DFT results

Calculations on the indium arsenide InAs with vdW-DF-cx yield a ΔEf of -0.18 eV atom⁻¹. Experimentally, InAs (F-43m) has a formation enthalpy of -58.6 kJ/mol (298 K).
With MACE-MPA-0 (a learned potential that was trained on PBE), at its own relaxed structure and not DFT's, we obtain for intermetallic PtCu3 (space group Pm-3m, No. 221) a ΔEf of -0.14 eV atom⁻¹. Experimentally, it has a formation enthalpy of -43.2 kJ/mol.
Calculations on RuO2 (space group Pa-3) with rev-vdW-DF2 yield a ΔEf of -1.14 eV atom⁻¹. Experimentally, RuO2 (P42/mnm) has a formation enthalpy of -305 kJ/mol.
Calculations on intermetallic HfMo2 (space group Fd-3m, No. 227) with optB86b-vdW yield a ΔEf of -0.15 eV atom⁻¹. In experiments on it, the formation enthalpy is -19.2 kJ/mol (powder, high-temperature direct synthesis calorimetry).
Calculations on NaCl-type TeTm (4f electrons not frozen in the core) with revPBE yield a ΔEf of -1.53 eV atom⁻¹.
With hybrid DFT (HSE06), we obtain for monoclinic NaS2Sb (space group C2/c, No. 15) a ΔEf of -0.74 eV atom⁻¹.
With BLYP, we obtain for α-Bi2Mo3O12 (remark: it relaxed far from the starting structure) a ΔEf of -1.91 eV atom⁻¹.
Calculations on Mn3B4 (space group Immm) with DFT (PBEsol) yield a ΔEf of -0.42 eV atom⁻¹. When Mn3B4 (Immm) is measured, the formation enthalpy is -0.35 eV/atom (orthorhombic, 298 K).
With r2SCAN+D4, we obtain for Pd2Si (space group P-62m) a ΔEf of -0.71 eV atom⁻¹. Measurements on Pd2Si (P-62m) find a formation enthalpy of -240.2 kJ/mol, or -0.8297 eV/atom.
Calculations on tetragonal KN3 (space group I4/mcm) with DFT (PBE) yield a ΔEf of -0.12 eV atom⁻¹. When it is measured, the formation enthalpy is -1.4 kJ/mol (298 K).
Calculations on the sodium lutetium sulfide NaLuS2 (space group R-3m, No. 166) with HSE06+D3 yield a ΔEf of -2.12 eV atom⁻¹.
With revTPSS, we obtain for the copper aluminum telluride CuAlTe2 (space group I-42d, No. 122) a ΔEf of -0.24 eV atom⁻¹.
With r2SCANh, we obtain for 6H-perovskite Ba3MgO9Sb2 a ΔEf of -2.54 eV atom⁻¹.
Calculations on the cerium ruthenium silicide CeRu2Si2 (space group I4/mmm, No. 139) with BEEF-vdW yield a ΔEf of -0.85 eV atom⁻¹.
Calculations on the potassium niobium sulfide K4Nb2S11 (space group Pca2_1, No. 29) with DFT (LDA) yield a ΔEf of -0.97 eV atom⁻¹.
Calculations on EuPd2Si2 (space group I4/mmm) with rVV10 yield a ΔEf of -0.77 eV atom⁻¹.
With DFT (LDA), we obtain for Tl3TaS4 (space group I-43m) a ΔEf of -0.61 eV atom⁻¹.
With r2SCAN+D4, we obtain for orthorhombic SiP (space group Cmc21) a ΔEf of -0.17 eV atom⁻¹. As measured, it has a formation enthalpy of -15 kcal/mol.
With hybrid DFT (HSE06), we obtain for stephanite (Ag5S4Sb) a ΔEf of -0.17 eV atom⁻¹.
Calculations on the iridium oxide IrO2 (space group P4_2/mnm, No. 136) with DFT (PBEsol) yield a ΔEf of -0.88 eV atom⁻¹. Experimentally, it has a formation enthalpy of -249.4 kJ/mol, or -0.8615 eV/atom.
Calculations on the sodium aluminum germanide NaAlGe (space group P4/nmm, No. 129) with HSE06+D3 yield a ΔEf of -0.24 eV atom⁻¹.
Calculations on Li2SO4·H2O (space group P21) with B3LYP yield a ΔEf of -1.73 eV atom⁻¹. Measurements on it find a formation enthalpy of -1736 kJ/mol for Li2H2SO5 (298.15 K, National Bureau of Standards evaluation of thermochemical measurements).
With revPBE+D3, we obtain for tetragonal FeTe (space group P4/nmm, No. 129) a ΔEf of -0.06 eV atom⁻¹.
Calculations on Zn4Si2O7(OH)2·H2O (space group Imm2) with vdW-DF3-opt2 yield a ΔEf of -1.82 eV atom⁻¹. Experiment gives Zn4Si2O7(OH)2·H2O (Imm2) a formation enthalpy of -3865 kJ/mol for Zn4Si2H4O10 (298.15 K, melt solution calorimetry).
Calculations on Sb2O5 (space group C2/c) with HSE06+D3 yield a ΔEf of -1.33 eV atom⁻¹. In experiments on it, the formation enthalpy is -971.9 kJ/mol (298 K).
With HSEsol, we obtain for Heusler MnRu2Si a ΔEf of -0.66 eV atom⁻¹.
Calculations on orthorhombic PdSe2 with RPBE (remark: it relaxed far from the starting structure) yield a ΔEf of -0.27 eV atom⁻¹.
With optB88-vdW, we obtain for C4K2N4Zn (space group Fd-3m, No. 227) a ΔEf of -0.23 eV atom⁻¹. In experiments on C4K2N4Zn (Fd-3m), the formation enthalpy is -100 kJ/mol, or -0.09422 eV/atom (298 K).
With rev-vdW-DF2, we obtain for Ti3GeC2 (space group P63/mmc) a ΔEf of -0.93 eV atom⁻¹.
With OFR2, we obtain for TiBr4 (space group Pa-3) a ΔEf of -1.24 eV atom⁻¹. In the lab, it shows a formation enthalpy of -616.7 kJ/mol (298 K).
Calculations on the zinc telluride ZnTe with r2SCAN-L yield a ΔEf of -0.54 eV atom⁻¹. Experimentally, it has a formation enthalpy of -28.1 kcal/mol (298 K).
With optB86b-vdW, we obtain for Cu2CdSiS4 (space group Pmn21) a ΔEf of -0.55 eV atom⁻¹.